* hexagonal Na3Bi (No. 194): r2SCAN theoretical widest gap near the Fermi level 0.291 eV, theoretical gap between filled and empty levels 0.291 eV; vs measured: Na3Bi (monolayer (single triple layer), (001) oriented, P63/mmc): band gap 0.44 eV (monolayer, film, 5 K, scanning tunnelling spectroscopy)
* Na6AuCuO4 (No. 65): HSEsol theoretical band gap 3.0 eV
* In5AlP2As4 (Pm), Te substituting for As (site 2 of 4), 1 in 8: WC (remark: doubtful: it includes the strain energy of another functional's geometry) substitution energy 0.5 eV
* rock-salt HfC (110) (No. 225), 8.2 Å thick film: PBE work function 3.8 eV; vs measured: HfC (Fm-3m): work function 3.4 eV
* ordered In0.5Ga0.5S (No. 187), Zn incorporated on the Ga sublattice (Zn_Ga), 1 in every 8 substituted: PBE+D3(BJ) (remark: doubtful: the moment doesn't fit the electron count, so bands are partly filled on this k-mesh) net spin moment of the cell 0.556 μB, largest spin moment on one atom 0.033 μB
* half-Heusler NiZnSb, Fe incorporated on the Ni sublattice (Fe_Ni), 1 in every 8 substituted: MACE-MPA-0 (machine-learned potential) substitution energy 1.0 eV
* NbMo (No. 65): SevenNet-0 (machine-learned potential) volume 17 Å³/atom
* GaP (110), 9.6 Å thick film: HSE06@PBE ionization energy 5.8 eV; vs measured: ionisation energy 6.01 eV ((110) face)
* MoP2 (C2/m), (100) surface, 11.2 Å film: LDA work function 4.8 eV
* δ1-MoN (11-20), 8.5 Å thick film: PET-OMAD-S (machine-learned potential) surface energy 2.1 J/m2
* ordered Sn0.5Si0.25Ge0.25O2 (No. 71): PBEsol static permittivity 13
* B1 TaC (110), 7.9 Å thick film: LDA (remark: doubtful: it includes the strain energy of another functional's geometry) surface energy 4.0 J/m2; vs measured: TaC (phase not stated): mean surface energy 1.29 J/m² (1373 K)